According to DFT (LDA), V2Ir3 (space group I4/mmm) has a D(E) averaged from about 0.2 eV below to about 0.2 eV above E$_{F}$ of 1.463 states/eV per atom.
According to MS1, Ga$_{3}$Al$_{2}$AsSb$_{4}$ (space group #160) (ε_[0001] = -0.8%, uniaxial) has a D(E) averaged from about 0.2 eV below to about 0.2 eV above E$_{F}$ of 0.035 states/eV per atom.
At the DFT-r2SCAN level, Hf$_{2}$W (space group #139) shows a D(E) averaged from about 0.2 eV below to about 0.2 eV above E$_{F}$ of 1.277 states/eV per atom and a Fermi-surface average of v$_{F}$ of 3.671 10⁵ m/s.
At the DFT-PBEsol level, LaNi3Cu2 (space group Cmmm) shows a D(E) averaged from about 0.2 eV below to about 0.2 eV above E$_{F}$ of 0.600 states/eV per atom, a Hill shear modulus of 60.20 GPa, a polycrystalline Young's modulus (Hill) of 157.7 GPa, an unscreened plasma energy averaged over polarisation directions of 3.857 eV, a ⟨ρλ⟩ (orientational average) of 13.94 10⁻¹⁶ Ω m² and a ν (Hill average) of 0.310.
At the DFT-r2SCAN level, Rh2InSn (space group P4/mmm) shows a D(E) averaged from about 0.2 eV below to about 0.2 eV above E$_{F}$ of 0.495 states/eV per atom, an unscreened plasma energy averaged over polarisation directions of 5.920 eV, an unscreened plasma energy in the basal plane of 4.884 eV, an unscreened plasma frequency along c of 7.577 eV, a ⟨ρλ⟩ (orientational average) of 10.98 10⁻¹⁶ Ω m² and a product of resistivity and electron mean free path in the ab plane of 15.20 10⁻¹⁶ Ω m².
According to BLYP, BaLaCd$_{2}$Zn$_{2}$ (space group #164) (lattice fixed to that of BaLaAu$_{2}$Zn$_{2}$) has a D(E) averaged from about 0.2 eV below to about 0.2 eV above E$_{F}$ of 1.078 states/eV per atom.
According to DFT-HSE06, WHf$_{2}$S$_{2}$Se$_{4}$ (space group #5) has a D(E) averaged from about 0.2 eV below to about 0.2 eV above E$_{F}$ of 0.510 states/eV per atom.
According to DFT (LDA), ZnFe$_{7}$N$_{2}$ (space group #139) has a D(E) averaged from about 0.2 eV below to about 0.2 eV above E$_{F}$ of 0.960 states/eV per atom, a spin polarisation of the electronic states near the Fermi level of -49.18 % and a largest atomic spin magnetic moment of 2.791 μB.
At the DFT-r2SCAN level, YNi$_{4}$In (space group #216) shows a D(E) averaged from about 0.2 eV below to about 0.2 eV above E$_{F}$ of 0.678 states/eV per atom.
At the HISS level, 1T-TiTe2 (space group P-3m1) (+3% shear strain between [1-100] and [11-20]) shows a D(E) averaged from about 0.2 eV below to about 0.2 eV above E$_{F}$ of 0.253 states/eV per atom and a Fermi-surface average of v$_{F}$ of 4.448 10⁵ m/s.
At the DFT (LDA) level, TiTaCuC (space group #160) (lattice fixed to that of TiTaAuC) shows a D(E) averaged from about 0.2 eV below to about 0.2 eV above E$_{F}$ of 0.571 states/eV per atom and a Fermi-surface average of v$_{F}$ of 2.258 10⁵ m/s.
According to AM05, Ge2Si3C3 (space group P3m1) (+4.5% shear strain between [11-20] and [1-100]) has a D(E) averaged from about 0.2 eV below to about 0.2 eV above E$_{F}$ of 0.302 states/eV per atom, an elastic strain energy of -0.238 meV/atom and a shear component of the stress tensor of 3.861 GPa.
At the optB88-vdW level, ZnY$_{2}$ScN (space group #123) shows a D(E) averaged from about 0.2 eV below to about 0.2 eV above E$_{F}$ of 0.765 states/eV per atom.
According to LAK, InGaPSb (space group #156) (ε$_{biax}$ = -2% in the (0001) plane) has a D(E) averaged from about 0.2 eV below to about 0.2 eV above E$_{F}$ of 0.113 states/eV per atom.
According to SCAN, L12 PtPd$_{3}$ (-3% biaxial strain parallel to (001), zero out-of-plane strain) has a D(E) averaged from about 0.2 eV below to about 0.2 eV above E$_{F}$ of 1.581 states/eV per atom, an elastic strain energy of 41.74 meV/atom and a mean biaxial stress (tension positive) of -16.69 GPa.
At the MS-PBEl level, LaCu (space group P63/mmc) shows a D(E) averaged from about 0.2 eV below to about 0.2 eV above E$_{F}$ of 1.226 states/eV per atom and a Fermi-surface average of v$_{F}$ of 3.179 10⁵ m/s.
According to r2SCAN+rVV10, YScSe$_{2}$ (space group #123) has a D(E) averaged from about 0.2 eV below to about 0.2 eV above E$_{F}$ of 0.559 states/eV per atom and a Fermi-surface average of v$_{F}$ of 6.812 10⁵ m/s.
At the HISS level, Zr$_{2}$Ti$_{2}$C$_{3}$ (space group #166) shows a D(E) averaged from about 0.2 eV below to about 0.2 eV above E$_{F}$ of 0.570 states/eV per atom.
According to vdW-DF-cx, SnGe$_{2}$C (space group #160) (under an applied pressure of 2 GPa) has a D(E) averaged from about 0.2 eV below to about 0.2 eV above E$_{F}$ of 0.088 states/eV per atom.
According to MGGAC, SrNiCuSi (space group P63mc) has a D(E) averaged from about 0.2 eV below to about 0.2 eV above E$_{F}$ of 0.426 states/eV per atom.
At the TASK level, Pd$_{2}$In$_{3}$ (space group #164) (ε_[11$\bar{2}$0] = -2%, uniaxial) shows a D(E) averaged from about 0.2 eV below to about 0.2 eV above E$_{F}$ of 0.255 states/eV per atom.
According to DFT-PBEsol, AuCuGaAl (space group Cmme) has a D(E) averaged from about 0.2 eV below to about 0.2 eV above E$_{F}$ of 0.258 states/eV per atom.
According to HISS, NiPSe (space group #31) has a D(E) averaged from about 0.2 eV below to about 0.2 eV above E$_{F}$ of 0.342 states/eV per atom.
According to MS-B86bl, Hf$_{2}$Nb$_{3}$Pt (space group #166) has a D(E) averaged from about 0.2 eV below to about 0.2 eV above E$_{F}$ of 0.726 states/eV per atom.
According to DFT-PBEsol, Zr$_{2}$BC (space group #38) has a D(E) averaged from about 0.2 eV below to about 0.2 eV above E$_{F}$ of 0.468 states/eV per atom, a Fermi-surface average of v$_{F}$ of 3.941 10⁵ m/s, a Hill shear modulus of 132.9 GPa, a polycrystalline Young's modulus (Hill) of 325.7 GPa, a ν (Hill average) of 0.226 and a longitudinal sound velocity v$_{l}$ (polycrystalline) of 7.388 km/s.
According to DFT-r2SCAN, Ta$_{4}$RhAu$_{3}$ (space group #139) has a D(E) averaged from about 0.2 eV below to about 0.2 eV above E$_{F}$ of 0.551 states/eV per atom.
At the MS0 level, BaPdSiGe2 (space group #107) ((100) biaxial strain, ε = +2%) shows a D(E) averaged from about 0.2 eV below to about 0.2 eV above E$_{F}$ of 0.366 states/eV per atom, an elastic strain energy of 6.444 meV/atom and a mean biaxial stress (tension positive) of 2.200 GPa.
At the DFT-PBEsol level, Pd3Zn (space group Pm-3m) shows a D(E) averaged from about 0.2 eV below to about 0.2 eV above E$_{F}$ of 1.018 states/eV per atom and a Fermi-surface average of v$_{F}$ of 3.644 10⁵ m/s.
At the DFT-HSE06 level, Ta2AuZn (space group P4/mmm) shows a D(E) averaged from about 0.2 eV below to about 0.2 eV above E$_{F}$ of 0.431 states/eV per atom, a Fermi-surface average of v$_{F}$ of 7.213 10⁵ m/s, a Hill shear modulus of 78.91 GPa, a polycrystalline Young's modulus (Hill) of 206.8 GPa, a C11 of 313.7 GPa and a C12 of 87.35 GPa.
At the DFT-PBEsol level, BeMn$_{2}$O$_{3}$ (space group #44) (lattice fixed to that of BeZn$_{2}$O$_{3}$) shows a D(E) averaged from about 0.2 eV below to about 0.2 eV above E$_{F}$ of 0.326 states/eV per atom, a spin polarisation of the electronic states near the Fermi level of 38.30 % and a largest atomic spin magnetic moment of 3.929 μB.
At the DFT-HSE06 level, B19 TiAu martensite (ε$_{biax}$ = -2% in the (100) plane) shows a D(E) averaged from about 0.2 eV below to about 0.2 eV above E$_{F}$ of 0.503 states/eV per atom, a spin polarisation of the electronic states near the Fermi level of -14.41 %, a largest atomic spin magnetic moment of 1.099 μB, an elastic strain energy of 13.33 meV/atom and a mean biaxial stress (tension positive) of -6.656 GPa. When TiAu (Pmma) is measured, the ordered moment is 0.15 μB (for Ti, at 2 K, by neutron diffraction, on a polycrystal).
According to DFT-PBEsol, BaSrCuZn (space group R3m) (on the lattice of BaSrPtZn) has a D(E) averaged from about 0.2 eV below to about 0.2 eV above E$_{F}$ of 0.817 states/eV per atom, an unscreened plasma energy averaged over polarisation directions of 3.678 eV, an unscreened plasma energy in the basal plane of 3.920 eV, an unscreened plasma frequency along c of 3.141 eV, a ⟨ρλ⟩ (orientational average) of 17.79 10⁻¹⁶ Ω m² and a product of resistivity and electron mean free path in the ab plane of 15.58 10⁻¹⁶ Ω m².